Simulation summary

chalcopyrite copper aluminium disulphide (space group I4̄2d, #122), under biaxial strain of -3% in the (110) plane
functional: HSE06
remark: without LO-TO splitting
highest zone-center phonon frequency: 465 cm⁻¹
expt.: unstrained CuAlS2 (I-42d): highest zone-centre phonon = 446 cm⁻¹ (single crystal, 300 K, Raman scattering)

trigonal RhKS₂ (space group P3̄m1, #164)
functional: PET-OMAD-S (machine-learned potential)
volume: 20 Å³ per atom

triclinic AuAgN₄Te₂ (space group P1̄, #2), [010] axis strained uniaxially by -0.75%
functional: r2SCAN+D3(BJ)
remark: without LO-TO splitting
highest zone-center phonon frequency: 2399 cm⁻¹

orthorhombic Cu₂GeSSe₂ (space group Cmc2₁, #36), under biaxial strain of -1.2% in the (010) plane
functional: r²SCAN
volume: 20 Å³ per atom

tetragonal GaZnHfSc (space group P4mm, #99)
functional: MS0
volume: 18 Å³ per atom

tetragonal RhPtW (space group I4mm, #107)
functional: HSE06
calculated band gap: 0.0 eV

trigonal GaInP₂ (space group P3m1, #156)
functional: HSE06
calculated band gap: 1.5 eV
expt.: GaInP2 (phase not stated): band gap = 1.83 eV (p-type layer in tandem cell)

orthorhombic ZnMg₄O₅ (space group Immm, #71)
functional: LDA
hole mass (harmonic mean over directions): 2.056 m_e

CsK2BiF6 (space group R3), at 3 GPa
functional: GW (G0W0@r2SCAN)
calculated band gap: 7.7 eV

tetragonal CuSrTeF (space group P4/nmm, #129), [100] axis strained uniaxially by +2.4%
functional: r2SCAN+SOC
energy relative to the unstrained cell: 3.118 meV/atom
uniaxial stress, positive in tension: 1.997 GPa

tetragonal AlRu₃Ti₄ (space group P4/mmm, #123)
functional: r²SCAN
volume: 15 Å³ per atom

triclinic VCdAgSO₃ (space group P1, #1), constrained to the AgZnVSO₃ lattice
functional: GGA-PBEsol
lowest optical phonon at the zone centre (negative if imaginary): 41.98 cm⁻¹

RuPt (space group P4/mmm)
functional: HISS
calculated band gap: 0.0 eV

hexagonal CuBiO₂ (space group P6₃/mmc, #194)
functional: r²SCAN
remark: without LO-TO splitting
highest zone-center phonon frequency: 693 cm⁻¹

MoPt2-type Pt₂W, at 12 gigapascals
functional: GGA-PBEsol
remark: without LO-TO splitting
highest zone-center phonon frequency: 204 cm⁻¹

hexagonal InPt₅ (space group P6̄2m, #189), under biaxial strain of +1.6% in the (0001) plane
functional: r²SCAN
remark: without LO-TO splitting
highest zone-center phonon frequency: 179 cm⁻¹

orthorhombic AlIn₄P₄As (space group Imm2, #44), biaxially strained by +3% in the (010) plane, cell otherwise fixed
functional: PET-OMAD-S (machine-learned potential)
lowest optical phonon at the zone centre (negative if imaginary): 49.94 cm⁻¹

tetragonal V₂YGe₂ (space group I4/mmm, #139)
functional: SevenNet-0 (machine-learned potential)
shear modulus (Hill average): 15.28 GPa
Young's modulus (Hill average): 43.81 GPa
elastic constant C11: 107.8 GPa
elastic constant C12: 106.8 GPa
elastic constant C13: 98.77 GPa
elastic constant C33: 186.4 GPa

tetragonal Au₄Ti (space group I4/m, #87), under biaxial strain of +1.6% in the (110) plane
functional: r²SCAN
lowest optical phonon at the zone centre (negative if imaginary): 64.03 cm⁻¹

cubic Pt₃CoSi₈ (space group Pm3̄m, #221)
functional: r²SCAN
density of states within about 0.4 eV of the Fermi level: 0.164 states/eV per atom

monoclinic Pb₂SiGe₂ (space group Cm, #8), constrained to the Sn₂SiGe₂ lattice
functional: GGA-PBEsol
density of states within about 0.2 eV of the Fermi level: 0.138 states/eV per atom

tetragonal PbMg₂SiSb₄ (space group I4̄, #82)
functional: HSE12
volume: 33 Å³ per atom

hexagonal SiGe (space group P6̄m2, #187)
functional: LDA
remark: without LO-TO splitting
highest zone-center phonon frequency: 465 cm⁻¹
expt.: Si0.5Ge0.5 (diamond-type random alloy, Fd-3m): highest zone-centre phonon = 490 cm⁻¹ (film, 300 K, Raman scattering)

tetragonal Sr₃BaS₄ (space group P4/mmm, #123)
functional: PET-OMAD-S (machine-learned potential)
shear modulus (Hill average): 29.40 GPa
Young's modulus (Hill average): 73.41 GPa
elastic constant C11: 85.56 GPa
elastic constant C12: 43.31 GPa
elastic constant C13: 17.02 GPa
elastic constant C33: 111.8 GPa

cubic PdCaF₆ (space group Fm3̄m, #225), under biaxial strain of +2% in the (111) plane
functional: PBEsol+DMFT
largest lasting moment of a d shell in the paramagnet: 0.010 μB
largest instantaneous moment of a d shell: 0.990 μB

tetragonal Au₂RhLu (space group P4/mmm, #123)
functional: HSE06
formation energy: -0.8 eV per atom

monoclinic SnAg₄Sb (space group C2/m, #12)
functional: GGA-PBEsol
lowest optical phonon at the zone centre (negative if imaginary): 35.15 cm⁻¹

ZnAlB4 (space group P6/mmm), on the lattice of MgAlB4
functional: GGA-PBEsol
calculated band gap: 0.0 eV

tetragonal SnHf₂As₃ (space group P4̄m2, #115), constrained to the Hf₂GeAs₃ lattice
functional: HSE06
calculated band gap: 0.0 eV

Rb2PdF3Cl (space group Amm2), +4.5% shear strain between [001] and [010]
functional: SevenNet-l3i5 (machine-learned potential)
energy relative to the unstrained cell: 1.813 meV/atom
shear stress: 0.525 GPa

tetragonal VZr₂C₂N (space group I4/mmm, #139)
functional: MACE-MPA-0 (machine-learned potential)
shear modulus (Hill average): 157.6 GPa
Young's modulus (Hill average): 388.6 GPa
elastic constant C11: 441.0 GPa
elastic constant C12: 126.5 GPa
elastic constant C13: 129.8 GPa
elastic constant C33: 535.5 GPa

Hg6Se4TeS (space group Cm)
functional: PET-OMAD-S+D3(BJ) (machine-learned potential)
highest zone-centre vibration of the computed cell: 259.1 cm⁻¹
energy of mixing from Hg3Se2Te and Hg3Se2S in the P3m1 structure: -1.050 meV/atom